MnSe2O6 (space group P21/c) by LAK => maximum local spin moment 2.889 Bohr magnetons
wurtzite GaAs (space group P63mc), (10-10) surface, 13.9 Å film by PBE => E$_{vac}$ − E$_{VBM}$ 4.81 eV [experimental value: GaAs (F-43m): ionisation energy 5.4 eV]
wurtzite cadmium telluride (space group P6$_3$mc, no. 186), neutral Cd vacancy defect, 36 atoms per supercell by PBEsol (remark: doubtful) => M$_{tot}$ per cell 0.457 Bohr magnetons, maximum local spin moment 0.038 Bohr magnetons
orthorhombic zinc silicon nitride by PBE => crystal density 4.780 g/cc, average nearest-neighbor distance 1.827 angstrom, lattice parameter along the a axis 5.281 angstrom, b lattice parameter 6.305 angstrom, lattice parameter c 5.070 angstrom, mean nearest-neighbour (NN) distance of zinc for a coordination number of 4 2.064 angstrom [experimental value: a = 5.246, b = 6.28, c = 5.022 Å (powder XRD, on the paper's own axes)]
ScBi$_2$SbTe$_6$ (space group Cm, no. 8), neutral antisite Bi on the Te sublattice (site 1 of 6), 30-atom supercell, elemental reference states by SevenNet-0 (machine-learned potential) (remark: doubtful: it includes the strain energy of another functional's geometry) => formation energy E$_f$ 0.74 eV
theta-Al2Cu (space group I4/mcm) by LDA => D(E) averaged from about 0.2 eV below to about 0.2 eV above E$_F$ 0.348 states/eV per atom
WMoSe$_4$ (space group P-6m2, no. 187), neutral Mo vacancy defect, 24-atom supercell, elemental reference states by LDA (remark: doubtful: it includes the strain energy of another functional's geometry) => formation energy E$_f$ 5.31 eV
CsRb(010) surface (space group P2$_1$/m, no. 11), 21.0 Å thick by PBEsol => average nearest-neighbor distance 4.955 angstrom, vertical distance between the film's topmost and bottommost nuclei 16.92 angstrom, min. internuclear distance 4.928 angstrom
Pb$_4$SnTe$_2$S$_3$ (space group C2/m, no. 12) by PBEsol => mean nearest-neighbour (NN) distance of tellurium for a coordination number of 6 3.164 angstrom, mean nearest-neighbour (NN) distance of sulfur for a coordination number of 6 2.973 angstrom
Ga$_3$AlAs$_2$P$_2$(010) surface (space group Cm, no. 8), 3.9 Å thick by PBEsol => theoretical VBM–CBM gap 1.71 eV
ZrSiC2 (space group P63mc) by PBEsol => V/N 13.2 Å³/atom
ZrTiGe2Si2 (space group F222), (110) surface, 4.3 Å film by LDA => D(E) averaged from about 0.2 eV below to about 0.2 eV above E$_F$ 0.544 states/eV per atom
Pt$_2$Al$_3$(10-10) surface (space group P-3m1, no. 164), 7.3 Å thick by vdW-DF-cx => D(E) averaged from about 0.2 eV below to about 0.2 eV above E$_F$ 0.264 states/eV per atom
In$_3$SbS$_4$ (space group I-43m, no. 217) by PBE (remark: doubtful) => average electron effective mass 0.36 m_0
WCrS4 (space group P-6m2), neutral S vacancy (next to 3 Cr), 24-atom cell by rVV10 (remark: doubtful) => average outward displacement of the defect's nearest neighbors 0.156 angstrom, maximum host-atom displacement 0.290 angstrom
SnSiGe2 (space group R3m), neutral Ge vacancy (next to 1 Si and 3 Sn), 28-atom cell by PBE => D(E) averaged from about 0.4 eV below to about 0.4 eV above E$_F$ 0.225 states/eV per atom